With optPBE-vdW, we obtain for monoclinic Na2VS2F [C2/m] (+3.38% [010]/[100] shear strain) a net magnetic moment of 0.00 μB per atom. Calculations on tetragonal Cr5Ir [P4/mmm] (at a pressure of 4 GPa) with GGA-PBEsol (remark: doubtful) yield a net magnetic moment of 0.08 μB per atom. With PBEsol+SOC, we obtain for tetragonal Fe4PdPtB4 [P4/m] (ferromagnetic (001) planes stacked antiferromagnetically) a net magnetic moment of 0.00 μB per atom. Calculations on rhombohedral RbIn2TiCl6 [R3] (ε_biax = +0.75% in the (0001) plane) with GGA-PBEsol yield a net magnetic moment of 0.10 μB per atom. Calculations on monoclinic C8H32B6CrO2 [P2_1/c] (at a pressure of 1.5 GPa) with optB88-vdW (remark: not the ground state; doubtful: the cells may be in different spin or electronic states, so their differences needn't come from the stated change) yield a net magnetic moment of 0.08 μB per atom. Calculations on FePt3Ni2 [P-1] (C2/m order) with r2SCAN+rVV10 yield a net magnetic moment of 0.97 μB per atom. With GGA-PBEsol, we obtain for TiAu2 [I4/mmm] (+3.6% shear strain between [100] and [001]) a net magnetic moment of 0.09 μB per atom. With WC, we obtain for tetragonal MgNiO2 [P4/mmm] a net magnetic moment of 0.33 μB per atom. With PBEsol+SOC, we obtain for D022 VPt3 ([001] axis strained uniaxially by -3%) a net magnetic moment of 0.08 μB per atom. When unstrained VPt3 (I4/mmm) is measured, the saturation moment per atom is 0.025 μB (4.2 K, high-field magnetization to 150 kOe). With GGA-PBEsol, we obtain for orthorhombic Fe6Co2Pt3Ni [Amm2] (ε_biax = +0.75% in the (100) plane) a net magnetic moment of 1.74 μB per atom. Calculations on tetragonal Mn3Fe7Co2Pd2 [P4mm] with r²SCAN (remark: doubtful: the result may owe much to the strain of another method's geometry) yield a net magnetic moment of 2.31 μB per atom. With WC, we obtain for CoZn [Pmmn] (on the lattice of PdZn) a net magnetic moment of 0.75 μB per atom. Calculations on Fe4CoNi15 [P4/mmm] (at 6 GPa) with r²SCAN yield a net magnetic moment of 1.26 μB per atom. With DD-RSH-CAM, we obtain for C14H8Fe2N6O4S4 [P-1] (at 6 GPa) a net magnetic moment of 0.05 μB per atom. Calculations on tetragonal Ti4FeCo3 [P4/mmm] with r²SCAN yield a net magnetic moment of 0.34 μB per atom. Calculations on VCrPt6 [P4/mmm] with GGA-PBEsol yield a net magnetic moment of 0.48 μB per atom. With GGA-PBEsol, we obtain for rhombohedral Fe3Si2 [R-3m] a net magnetic moment of 0.92 μB per atom. Calculations on Ru3Co2Rh3 [Pmm2] (at 5 GPa) with BEEF-vdW yield a net magnetic moment of 0.40 μB per atom. Calculations on orthorhombic Ag2FeSnS4 [Fmm2] (+2% (001) biaxial strain, out-of-plane dimension fixed) with GGA-PBEsol yield a net magnetic moment of 0.00 μB per atom. With PBEsol+SOC, we obtain for orthorhombic V2Pd3Pt3 [Pmmm] a net magnetic moment of 0.09 μB per atom. With GGA-PBEsol, we obtain for WIrCoCu [F-43m] (at 4 GPa) a net magnetic moment of 0.26 μB per atom. Calculations on tetragonal NbCo4Ge5 [P4/mmm] with r²SCAN yield a net magnetic moment of 0.35 μB per atom. With GGA-PBEsol, we obtain for orthorhombic MnCo5Tl6 [Cmmm] a net magnetic moment of 0.62 μB per atom. Calculations on trigonal VTi2S2Se4 [P3m1] with HSE06+D3(BJ) yield a net magnetic moment of 0.11 μB per atom.